1. Tl2Nb2O7 in I212121: SCAN calculated least direct gap 0.42 eV
2. CoHf3Ti3TaO16 in P1: r²SCAN+rVV10 shear modulus 68 GPa, Young's modulus 185 GPa
3. Sr2AgInAsPH2 in R3m: DFT-r2SCAN energy of formation -0.64 eV per atom
4. Li2Ni19Si6O32 in R3m: DFT-r2SCAN net moment 0.03 μB per atom
5. Pd2BeSi in P21, spin-orbit: if heavy: isotropic Eliashberg theory in r²SCAN superconducting temperature by isotropic Eliashberg theory 0.0 K
6. hexagonal GeSb2Te4 in R-3m, temperature: 600, bands: hse06: Boltzmann transport at a constant relaxation time (r²SCAN's bands fitted to HSE06's, with spin-orbit coupling) Seebeck coefficient without doping at 600 K 53 μV/K
7. WSeS in P-6: DFT-HSE06 calculated band gap 1.24 eV [measured: WSeS (P3m1): optical gap = 1.9 eV (film, 1 layer, 0 K, photoluminescence)]
8. SnGeSeS in P21/m: derived from AMSET without the carriers' screening of phonons (r²SCAN's bands fitted to HSE06's, with spin-orbit coupling), and from the phonons' Boltzmann equation (r²SCAN+rVV10) peak figure of merit with electrons at 900 K for the lattice scaled from 300 K 1.54
9. CsSbCl3 in Pm-3m: G0W0@r²SCAN narrowing of the bands at the Fermi level by G0W0 from r2SCAN 4 %, occupied bandwidth by G0W0 from r2SCAN 0.84 eV, quasiparticle weight Z at the Fermi level by G0W0 from r2SCAN 0.66
10. Ti4N3Cl2 in P-3m1, spin-orbit: if heavy: isotropic Eliashberg theory in r²SCAN superconducting temperature by isotropic Eliashberg theory 4.6 K
11. LiCu2VS4 in P222, temperature: 300: DFT-r2SCAN lattice thermal conductivity in its best direction at 300 K by the Boltzmann equation in r2SCAN 8.67 W/(m K), mean lattice thermal conductivity with one isotope of each element at 300 K by the Boltzmann equation in r2SCAN 5.45 W/(m K), share of the heat-carrying phonons' scattering that is by four-phonon collisions at 300 K by the Boltzmann equation in r2SCAN 17.0 %, free path beyond which half of the heat is carried at 300 K by the Boltzmann equation in r2SCAN 36.8 nm, lattice thermal conductivity along a at 300 K by the Boltzmann equation in r2SCAN 6.18 W/(m K), lattice thermal conductivity along b at 300 K by the Boltzmann equation in r2SCAN 1.39 W/(m K)
12. LaBO3 in Cmcm: r²SCAN, from the elastic constants longitudinal sound speed of a polycrystal 6.05 km/s, shear sound speed of a polycrystal 3.15 km/s, Debye temperature from the elastic constants 435 K